Calculated properties

rhombohedral Be-Ti compound Be<sub>3</sub>Ti (R-3m), +2.4% [11-20] uniaxial strain | DFT-PBEsol | c-axis length: 21.03 Å | crystal density: 3.058 g/cm^3 | average nearest-neighbour interatomic distance: 2.251 Å | minimum first-shell coordination distance d<sub>min</sub> of Be: 2.127 Å | maximum distance from Be to its first-shell neighbors: 2.291 Å | ⟨ε<sub>⊥</sub>⟩: -0.468 % [experiment: unstrained Be3Ti (NbBe3 type, R-3m): a = 4.49, c = 21.32 Å; unstrained Be3Ti (R-3m): density = 3.008 g/cm³ (X-ray density)]
tetragonal ordered Zr<sub>0.2</sub>Ti<sub>0.8</sub>N (I4/m), -3% [100] uniaxial strain | DFT-PBEsol | c-axis length: 4.319 Å | crystal density: 6.049 g/cm^3 | average nearest-neighbour interatomic distance: 2.064 Å | minimum first-shell coordination distance d<sub>min</sub> of N: 2.019 Å | maximum distance from N to its first-shell neighbors: 2.202 Å | ⟨ε<sub>⊥</sub>⟩: 0.658 %
tetragonal Ti-Co-Ni compound TiCo<sub>2</sub>Ni (P4/mmm), (100) biaxial strain, ε = +0.8% | DFT-PBEsol | c-axis length: 3.567 Å | crystal density: 8.306 g/cm^3 | average nearest-neighbour interatomic distance: 2.504 Å | minimum first-shell coordination distance d<sub>min</sub> of Co: 2.504 Å | maximum distance from Co to its first-shell neighbors: 2.526 Å | strain along the (100) plane normal: -0.902 %
rhombohedral ordered NiGe<sub>0.25</sub>Si<sub>0.75</sub> (R3), (11-20) biaxial strain, ε = -1.5% | DFT-PBEsol | c-axis length: 7.779 Å | crystal density: 7.147 g/cm^3 | average nearest-neighbour interatomic distance: 2.349 Å | minimum first-shell coordination distance d<sub>min</sub> of Si: 2.316 Å | maximum distance from Si to its first-shell neighbors: 2.843 Å | strain along the (11-20) plane normal: 1.706 %
hexagonal manganese telluride (MnTe) (P6<sub>3</sub>/mmc) | DFT-PBEsol (remark: doubtful) | c-axis length: 6.240 Å [experiment: a = 4.164, c = 6.726 Å (diffraction)]
tetragonal copper indium gallium selenide (Cu<sub>2</sub>InGaSe<sub>4</sub>) (I-4), (100) biaxial strain, ε = +3% | DFT-PBEsol | c-axis length: 11.72 Å | crystal density: 5.582 g/cm^3 | average nearest-neighbour interatomic distance: 2.445 Å | minimum first-shell coordination distance d<sub>min</sub> of Se: 2.410 Å | maximum distance from Se to its first-shell neighbors: 2.622 Å | strain along the (100) plane normal: -3.929 %
tetragonal Rh-Cu compound Rh<sub>2</sub>Cu (I4/mcm), (100) biaxial strain, ε = +1.5% | DFT-PBE | c-axis length: 4.651 Å | crystal density: 10.71 g/cm^3 | average nearest-neighbour interatomic distance: 2.462 Å | minimum first-shell coordination distance d<sub>min</sub> of Cu: 2.325 Å | maximum distance from Cu to its first-shell neighbors: 2.568 Å | strain along the (100) plane normal: -2.683 %
rhombohedral VTaLiNaO<sub>6</sub> (R3), (11-20) biaxial strain, ε = -1.2% | DFT (LDA) | c-axis length: 13.19 Å | crystal density: 5.887 g/cm^3 | average nearest-neighbour interatomic distance: 1.870 Å | minimum first-shell coordination distance d<sub>min</sub> of V: 1.728 Å | maximum distance from V to its first-shell neighbors: 1.756 Å | strain along the (11-20) plane normal: 1.014 %
hexagonal Si<sub>3</sub>Sb<sub>4</sub> (P6<sub>3</sub>/m), -1.5% [1-100] uniaxial strain | DFT-PBEsol | c-axis length: 4.352 Å | crystal density: 4.340 g/cm^3 | average nearest-neighbour interatomic distance: 2.620 Å | minimum first-shell coordination distance d<sub>min</sub> of Si: 2.600 Å | maximum distance from Si to its first-shell neighbors: 2.660 Å | ⟨ε<sub>⊥</sub>⟩: 0.440 %
trigonal Al<sub>2</sub>NP (P3m1), (0001) biaxial strain, ε = -2.4% | DFT-PBEsol (remark: doubtful: the k-mesh, or the interpolation on it, may be too coarse) | c-axis length: 5.854 Å | minimum first-shell coordination distance d<sub>min</sub> of N: 1.898 Å
tetragonal ordered Ge<sub>2.5</sub>Si<sub>0.5</sub>N<sub>4</sub> (I-4), (100) biaxial strain, ε = -4.5% | DFT-PBEsol | c-axis length: 6.414 Å | crystal density: 5.640 g/cm^3 | average nearest-neighbour interatomic distance: 1.793 Å | minimum first-shell coordination distance d<sub>min</sub> of Ge: 1.817 Å | maximum distance from Ge to its first-shell neighbors: 1.856 Å | strain along the (100) plane normal: 5.431 %
rhombohedral ordered ZnSe<sub>0.4</sub>Te<sub>0.6</sub> (R3m), (10-10) biaxial strain, ε = +2% | DFT-PBE | c-axis length: 53.00 Å | crystal density: 5.183 g/cm^3 | average nearest-neighbour interatomic distance: 2.585 Å | minimum first-shell coordination distance d<sub>min</sub> of Te: 2.646 Å | maximum distance from Te to its first-shell neighbors: 2.710 Å | strain along the (10-10) plane normal: -1.453 %
tetragonal barium zirconium tantalum oxide (Ba<sub>2</sub>ZrTaO<sub>6</sub>) (P4/mmm), -1% [100] uniaxial strain | DFT-PBE | c-axis length: 8.393 Å | crystal density: 7.363 g/cm^3 | average nearest-neighbour interatomic distance: 2.236 Å | minimum first-shell coordination distance d<sub>min</sub> of O: 2.036 Å | maximum distance from O to its first-shell neighbors: 2.161 Å | ⟨ε<sub>⊥</sub>⟩: 0.230 %
tetragonal WGeSi (I4mm), (100) biaxial strain, ε = +1.5% | DFT-PBEsol | c-axis length: 8.136 Å | crystal density: 10.88 g/cm^3 | average nearest-neighbour interatomic distance: 2.648 Å | minimum first-shell coordination distance d<sub>min</sub> of W: 2.643 Å | maximum distance from W to its first-shell neighbors: 2.785 Å | strain along the (100) plane normal: -0.847 %
corundum V<sub>2</sub>O<sub>3</sub> (R-3c), (10-10) biaxial strain, ε = -2% | DFT-PBEsol | c-axis length: 13.96 Å | crystal density: 5.390 g/cm^3 | average nearest-neighbour interatomic distance: 1.929 Å | minimum first-shell coordination distance d<sub>min</sub> of V: 1.928 Å | maximum distance from V to its first-shell neighbors: 2.012 Å | strain along the (10-10) plane normal: 2.322 % [experiment: unstrained V2O3 (R-3c): a = 4.954, c = 13.989 Å (295 K, powder XRD); unstrained V2O3 (corundum, R-3c): density = 4.87 g/cm³ (given as specific gravity)]
rhombohedral bismuth telluride (Bi<sub>8</sub>Te<sub>9</sub>) (R-3m), +2.25% [11-20] uniaxial strain | PBE+D3(BJ) | c-axis length: 101.2 Å | crystal density: 8.112 g/cm^3 | average nearest-neighbour interatomic distance: 3.099 Å | minimum first-shell coordination distance d<sub>min</sub> of Bi: 3.053 Å | maximum distance from Bi to its first-shell neighbors: 3.260 Å | ⟨ε<sub>⊥</sub>⟩: -0.771 % [experiment: unstrained Bi8Te9 (R-3m): a = 4.41, c = 103 Å (diffraction)]
tetragonal lead tin oxide (PbSnO<sub>3</sub>) (P4mm) | rev-vdW-DF2 (remark: doubtful) | c-axis length: 4.155 Å
rhombohedral gallium scandium oxide (GaScO<sub>3</sub>) (R-3), -1.5% [11-20] uniaxial strain | DFT-PBEsol | c-axis length: 13.87 Å | crystal density: 5.098 g/cm^3 | average nearest-neighbour interatomic distance: 1.962 Å | minimum first-shell coordination distance d<sub>min</sub> of Ga: 1.935 Å | maximum distance from Ga to its first-shell neighbors: 2.103 Å | ⟨ε<sub>⊥</sub>⟩: 0.550 %
trigonal Mg<sub>2</sub>SrCO (P3m1), (10-10) biaxial strain, ε = -2.4% | DFT-PBEsol | c-axis length: 6.251 Å | crystal density: 3.644 g/cm^3 | average nearest-neighbour interatomic distance: 2.286 Å | minimum first-shell coordination distance d<sub>min</sub> of Mg: 2.197 Å | strain along the (10-10) plane normal: 1.530 %
tetragonal ordered Mn<sub>3</sub>Sn<sub>0.5</sub>Ge<sub>0.5</sub> (P4/mmm), +1% [100] uniaxial strain | DFT-PBE (remark: not the ground state) | c-axis length: 3.554 Å | crystal density: 8.133 g/cm^3 | average nearest-neighbour interatomic distance: 2.594 Å | minimum first-shell coordination distance d<sub>min</sub> of Sn: 2.694 Å | maximum distance from Sn to its first-shell neighbors: 2.747 Å | ⟨ε<sub>⊥</sub>⟩: -0.330 %
tetragonal Ca-Mn-Bi compound CaMnBi<sub>2</sub> (I-4m2), +4.5% [100] uniaxial strain | DFT-PBEsol | c-axis length: 20.79 Å | crystal density: 8.042 g/cm^3 | average nearest-neighbour interatomic distance: 3.019 Å | minimum first-shell coordination distance d<sub>min</sub> of Bi: 2.765 Å | maximum distance from Bi to its first-shell neighbors: 3.450 Å | ⟨ε<sub>⊥</sub>⟩: -1.415 %
β-Si<sub>3</sub>N<sub>4</sub> (P6<sub>3</sub>/m), (10-10) biaxial strain, ε = -2% | DFT-PBEsol | c-axis length: 2.853 Å | crystal density: 3.259 g/cm^3 | average nearest-neighbour interatomic distance: 1.721 Å | minimum first-shell coordination distance d<sub>min</sub> of N: 1.718 Å | maximum distance from N to its first-shell neighbors: 1.739 Å | strain along the (10-10) plane normal: 1.482 % [experiment: unstrained Si3N4 (hexagonal, P63/m): a = 7.608, c = 2.911 Å (298 K, hexagonal form with the shorter c axis); unstrained Si3N4 (β, P63/m): density = 3200 kg/m³]
CsRbSnF6 (P3m1), -1% biaxial strain in the (10-10) plane | DFT-PBEsol | c-axis length: 4.859 Å | crystal density: 4.667 g/cm^3 | average nearest-neighbour interatomic distance: 2.211 Å | minimum first-shell coordination distance d<sub>min</sub> of Sn: 1.989 Å | maximum distance from Sn to its first-shell neighbors: 1.995 Å | strain along the (10-10) plane normal: 0.838 %
4H-Ge, (10-10) biaxial strain, ε = +3% | DFT-PBEsol | c-axis length: 13.56 Å | crystal density: 5.027 g/cm^3 | average nearest-neighbour interatomic distance: 2.475 Å | minimum first-shell coordination distance d<sub>min</sub> of Ge: 2.475 Å | maximum distance from Ge to its first-shell neighbors: 2.536 Å | strain along the (10-10) plane normal: -1.658 % [experiment: unstrained Ge (4-layer polytype, P63/mmc): a = 3.99, c = 13.107 Å (powder X-ray diffraction refinement); unstrained Ge (fcc, Fd-3m): density = 5.32 g/cm³ (293 K)]